First-principles data

At the DFT-PBEsol level, CdMg3O6Zn2 [Cm, monoclinic] shows an atomic volume of 13 A^3/atom. According to PBE+D3(BJ), Zn2SeTe [P3m1] has an atomic volume of 26 A^3/atom. At the WC level, fluorite-type CoSi2 [Fm-3m, cubic] ((001) in-plane biaxial strain of -0.8%) shows a density of electronic states g(E) within roughly 0.2 eV on either side of the Fermi level of 0.338 states/eV per atom and an avg. Fermi velocity vF of 7.531 10⁵ m/s. According to PET-OMat-S (machine-learned potential), Ni2MnGa [Fm-3m] has an atomic volume of 12 A^3/atom. At the rVV10 level, ordered W0.5Mo0.5Te2 [P-3m1, trigonal] shows a density ρ of 8.222 g/cm3, an average nearest-neighbour interatomic distance of 2.767 Å, a lattice parameter along the a axis of 3.598 Å, a unit-cell edge length c of 28.48 Å and a mean distance between the tellurium site and the 3 closest atoms of 2.767 Å. At the rSCAN level, cubic perovskite HfO3Sr (at 8 GPa) shows an atomic volume of 13 A^3/atom. At the DFT-PBE level, GaNbO6Pb2 [P4/mmm, tetragonal] shows an E_form of -1.9 eV/atom. According to DFT (r2SCAN), Co4TiW [R-3m, rhombohedral] has an atomic volume of 12 A^3/atom. At the PBE+D3(BJ) level, O4Sn3Zn [P-1, triclinic] shows an average electron effective mass of 0.47 m₀. At the revPBE level, CO4Si [P21, monoclinic] (remark: doubtful) shows a directionally averaged hole effective mass (harmonic mean) of 2.696 m₀. At the MACE-MPA-0 (machine-learned potential) level, LaGdB12 [Fm-3m] (+2% uniaxial strain along [110]) shows an E(ε) − E(0) of 2.413 meV/atom and a uniaxial stress (tension positive) of 3.874 GPa. According to SevenNet-0 (machine-learned potential), O2Si [I41/amd, tetragonal] ((100) in-plane biaxial strain of +3%) has an E(ε) − E(0) of 17.44 meV/atom and a mean in-plane stress σ∥ (positive = tensile) of 9.916 GPa. According to MACE-MPA-0 (machine-learned potential), Be3HgS2Te2 [R3m, rhombohedral] has a C44 of 24.58 GPa. At the DFT (LDA) level, CdHg5S3Te3 [P3m1] shows an atomic volume of 29 A^3/atom. At the Stillinger-Weber (force field) level, ordered Cd0.5Zn0.5Te [Pmn21, orthorhombic] shows an atomic volume of 31 A^3/atom. At the DFT (r2SCAN) level, hexagonal close-packed Pd shows an atomic volume of 15 A^3/atom. As measured, Pd (Fm-3m) has a volume of 14.75 Å³/atom (diffraction). At the DFT (LDA) level, Pd3AgAuIn [P3m1] shows an E_form of -0.3 eV/atom. According to DFT (LDA), GeNi2 [Pnma, orthorhombic] (applied [010]–[001] shear of +6.75%) (remark: doubtful: the average over energy may be far from the value at the Fermi level itself, and can even change the other way) has a density of electronic states g(E) within roughly 0.4 eV on either side of the Fermi level of 0.480 states/eV per atom. At the DFT-PBE level, Hg4SeTe3 [R3m] (+1% uniaxial strain along [0001]) shows an average strain perpendicular to the loading direction of -0.270 %. At the PET-OMat-S (machine-learned potential) level, rock-salt BaSe shows an isotropic shear modulus μ (Hill approximation) of 20.70 GPa, a Hill-averaged Young's modulus of 51.95 GPa, a C11 of 78.62 GPa, a C12 of 13.63 GPa, a C44 of 15.18 GPa and a VRH Poisson's ratio of 0.255. According to PBE+D3(BJ), Mo2VReS8 [P-6m2] (-1% biaxial strain in the (0001) plane) has a lattice parameter along the a axis of 3.120 Å, a unit-cell edge length c of 23.81 Å, a density ρ of 5.672 g/cm3, an average nearest-neighbour interatomic distance of 2.379 Å, a shortest S–neighbor distance in the first coordination shell of 2.334 Å and a distance from S to its farthest first-shell neighbor of 2.396 Å. According to HSEsol, BiNbO4 [Cmmm, orthorhombic] has a computed smallest valence-to-conduction band gap at the same k-point of 2.336 eV. Experimentally, BiNbO4 (P-1) has an optical gap of 3.36 eV (at an unstated temperature, by diffuse reflectance, on a polycrystal). According to HSE06+D3(BJ), cubic perovskite CsF3Hg [Pm-3m, cubic] ((001) in-plane biaxial strain of +1%) has a computed band gap of 2.4 eV. According to DFT-PBEsol, CoIr3 [Cmmm, orthorhombic] ((001) plane strained biaxially by +2.25%, remaining dimensions unchanged) has a density of electronic states g(E) within roughly 0.4 eV on either side of the Fermi level of 1.258 states/eV per atom, a largest local spin magnetic moment μ_spin of 1.529 μB, an E(ε) − E(0) of 31.51 meV/atom and a mean in-plane stress σ∥ (positive = tensile) of 15.91 GPa.